First-principles data

* silver(III) oxide [Fdd2], substitutional palladium impurity at the silver site (Pd_Ag), sublattice concentration 1/12: SOGGA (remark: doubtful: it includes the strain energy of another functional's geometry) substitution energy -0.45 eV
* silver(II) sulfate [I-4], substitutional nitrogen impurity at the oxygen site (N_O), sublattice concentration 1/16: vdW-DF2 density of states within about 0.4 eV of the Fermi level 0.338 states/eV per atom
* (100)-oriented V5Al2 surface [C2/m], thickness t = 9.1 Å: DFT (LDA) density of states within about 0.2 eV of the Fermi level 1.035 states/eV per atom
* (11-20)-oriented BaMgAuZn surface [R3m], thickness t = 9.4 Å: DFT (r2SCAN) density of states within about 0.2 eV of the Fermi level 0.656 states/eV per atom
* rock-salt GaN [Fm-3m], Cr substituting for Ga, 1 in 27: r²SCAN+rVV10 computed widest gap near the Fermi level 1.231 eV, computed gap between filled and empty levels 1.231 eV [experimental value: undoped GaN (wurtzite, P63mc): band gap = 3.4 eV (optical)]
* Au2Bi3 [P6_3/mmc], neutral missing bismuth atom (V_Bi) (6-fold site), 30-atom supercell, Au-rich conditions: DFT-PBEsol formation energy 1.08 eV
* CsKCd2Sb2 [P-3m1], substitutional indium impurity at the cadmium site (In_Cd), sublattice concentration 1/8: DFT-PBEsol (remark: doubtful: the moment doesn't fit the electron count, so bands are partly filled on this k-mesh) net spin moment of the cell 0.556 μB, largest spin moment on one atom 0.095 μB
* LaScAl2 [P4/mmm]: r²SCAN+SOC formation energy -0.44 eV per atom
* (100)-oriented ScZrTiAl surface [P4/nmm], thickness t = 10.4 Å: DFT-PBEsol work function 3.67 eV
* InSbS2 [R-3m]: DFT (r2SCAN) volume 24.9 Å³ per atom
* Hf2Mn3Ga [P6_3/mmc]: DFT (r2SCAN) formation energy -0.15 eV per atom
* WTiMo2Se8 [Imm2]: DFT (r2SCAN) density of states within about 0.4 eV of the Fermi level 0.290 states/eV per atom
* Ta4Ni3PtSi4 [P-43m]: SCAN density of states within about 0.4 eV of the Fermi level 0.772 states/eV per atom
* (11-20)-oriented SrMg2Zn2In2 surface [R-3m], thickness t = 6.9 Å: r²SCAN+D3(BJ)+SOC (remark: doubtful) density of states within about 0.2 eV of the Fermi level 0.374 states/eV per atom
* Ti2B [C2/m]: optB88-vdW density of states within about 0.4 eV of the Fermi level 0.825 states/eV per atom
* Mg2Y3CrS8 [R-3m], neutral H interstitial, 28-atom cell: DFT (r2SCAN) largest shift of a host atom 1.810 Å